Computed values

HISS predicts that the (10-10) surface of CaVGe3 (P63/mmc) (5.3 Å film) has a calculated Eg of 0.00 eV.
DFT-HSE06 predicts that the (001) facet of Rh-In compound RhIn4 (P4/mmm) (17.9 Å thick) has a calculated Eg of 0.00 eV.
DFT-HSE06 gives the Nb-V-Fe compound Nb2V3Fe (P6_3/mmc) a calculated Eg of 0.00 eV.
HISS predicts that the magnesium telluride MgTe (Fm-3m) has a calculated Eg of 1.39 eV. Experiment gives MgTe (zincblende, F-43m) a band gap of 3.4 eV (direct, low temperature).
DFT-HSE06 predicts that the (111) facet of magnesium gallium nitride Mg6Ga2N (Fm-3m) (9.9 Å thick) has a calculated Eg of 0.00 eV.
HSE12s gives the (100) facet of Cs-K-Au compound CsK2Au2 (Cmc2_1) (10.3 Å thick) a calculated Eg of 0.00 eV.
HISS predicts that a (001) slab of Sr-Sn compound Sr2Sn (around 10 angstroms thick, outermost strontium swapped out for europium) has a calculated Eg of 0.52 eV.
DFT-HSE06 gives YBi3Mo4N12 (C2) a calculated Eg of 1.70 eV.
DFT-r2SCAN predicts that the strontium copper gallium silicide SrCuGaSi2 (I-4m2) has a calculated Eg of 0.00 eV.
HSE03 predicts that a (100) film of LaRhPdSbAs (about 9 Å thick (on the ordered crystal's own axes), with Cu for the outermost Rh) has a calculated Eg of 0.00 eV.
DFT-PBEsol predicts that the scandium gallium aluminum nitride ScGaAl8N10 (Cm) (remark: doubtful: it relaxed to a cell whose proportions differ from the given one's by over 8%) has a calculated Eg of 3.14 eV.
DFT-HSE06 gives the (11-20) facet of sodium yttrium thallium chloride NaYTl2Cl6 (R-3) (7.5 Å thick) a calculated Eg of 5.07 eV.
optB88-vdW predicts that L12 Pt3Ag (Pm-3m) has a calculated Eg of 0.00 eV.
DFT-HSE06 gives the (100) facet of γ-TeO2 (10.7 Å thick) a calculated Eg of 3.95 eV. As measured, bulk TeO2 (P43212) has a band gap of 3.69 eV (powder, 295 K, diffuse reflectance).
DFT-r2SCAN gives a (001) slab of Ti-Pt compound TiPt4 (≈14-Å-thick layer, indices in the ordered crystal's lattice basis) a calculated Eg of 0.00 eV.
DFT-HSE06 predicts that the scandium tungsten bismuth oxide Sc2WBiO8 (Cmmm) has a calculated Eg of 0.00 eV.
HSE12 predicts that Ti4Ge2SnPb (P2/m) has a calculated Eg of 0.00 eV.
DFT-HSE06 gives the (001) surface of PdNi4Cu4 (I4/mmm) (7.1 Å film) a calculated Eg of 0.00 eV.
DFT (LDA) gives the (010) facet of Pb3MgS3Se (Cm) (8.2 Å thick) a calculated Eg of 1.47 eV.
DFT-HSE06 gives the manganese cobalt telluride MnCo4Te6 (R-3) (remark: not the ground state) a calculated Eg of 0.00 eV.
DFT-HSE06 gives the cesium molybdenum sulfide CsMo3S3 (P6_3/m) (remark: doubtful: the run may have ended in a false, metastable or unconverged electronic or spin state) a calculated Eg of 0.25 eV.
HSEsol predicts that RuCaBN (P4/nmm) has a calculated Eg of 0.00 eV.
HSE12s predicts that the (001) facet of Zr-Ga-Al compound ZrGa2Al3 (C2/c) (3.9 Å thick) has a calculated Eg of 0.00 eV.
DFT-r2SCAN predicts that the (010) facet of AgBaSbSe3 (P2_1/m) (6.3 Å thick) has a calculated Eg of 1.00 eV.
HSE12 gives the (110) facet of Rh-Ni-Sn compound Rh2NiSn (Fm-3m) (8.6 Å thick) a calculated Eg of 0.00 eV.
HSE06+D3(BJ) predicts that SiTe2 (C2/c) has a calculated Eg of 0.26 eV.
PBEsol+D3(BJ)-ATM gives Ba2P (Fd-3m) a calculated Eg of 0.00 eV.
DFT-r2SCAN predicts that the (110) surface of CdZn2O3 (I4/mmm) (6.7 Å film) has a calculated Eg of 0.85 eV.
PBEsol+DMFT gives the chromium ruthenium silicide CrRu5Si4 (P4/mmm) (remark: not the ground state) a calculated Eg of 0.00 eV.
LDA+U+SOC gives a (001) slab of Sr-Mg-Zn compound SrMgZn (≈8-Å-thick layer, indices in the ordered crystal's lattice basis) a calculated Eg of 0.00 eV.
r²SCAN+SOC predicts that the (110) facet of V-Mo compound V4Mo5 (I4/mmm) (12.9 Å thick) has a calculated Eg of 0.00 eV.
DFT (LDA) predicts that the silver manganese chromium sulfide Ag2MnCr2S6 (C2/m) (remark: doubtful: the gap is so narrow that the bands may be crossed or inverted) has a calculated Eg of 0.14 eV.